DFT results

orthorhombic TbMnO3
functional: BLYP
E_form: -2.76 eV/atom

monazite NdPO4
functional: optB86b-vdW
E_form: -3.14 eV/atom
measured: formation enthalpy -1965 kJ/mol (monazite, powder, 298.15 K, high temperature drop solution calorimetry)